Computed values

1. TiHfCN (No. 160), [1$\bar{1}$00]–[0001] shear strain: +0.75%: WC DOS within ~0.2 eV of E$_{F}$ 0.298 states/eV per atom, ⟨v$_{F}$⟩ 6.683 10⁵ m/s, strain energy 0.395 meV atom⁻¹, shear stress τ 1.506 GPa
2. Pd$_{3}$AuInSn (No. 156): PBE V/N 17.6 Å³/atom
3. ordered Cd$_{0.75}$Hg$_{0.25}$Te (No. 8), biaxially strained by -0.5% in the (010) plane: PBEsol V/N 34.2 Å³/atom
4. K$_{2}$AgGaH$_{6}$ (No. 225), P = 3 GPa: revPBE+D3(BJ) DOS within ~0.2 eV of E$_{F}$ 0.094 states/eV per atom
5. ZnTe (F-43m): PET-MAD-S 1.6 (machine-learned potential) B$_{0}$ 47 GPa [measured: bulk modulus = 51 GPa]
6. wurtzite indium monophosphide: HSE06 calculated lowest direct bandgap 1.078 eV [measured: InP (P63mc): band gap = 1.42 eV (nanostructure, 300 K, photoluminescence)]
7. TiO$_{2}$ (titanium(IV) oxide) (No. 137): PBEsol+SOC calculated lowest direct bandgap 2.493 eV [measured: TiO2 (anatase, I41/amd): smallest direct gap = 3.98 eV (experiment quoted from earlier work)]
8. CdZn5S6 (R3m), +1% uniaxial strain along [0001]: LAK calculated lowest direct bandgap 2.594 eV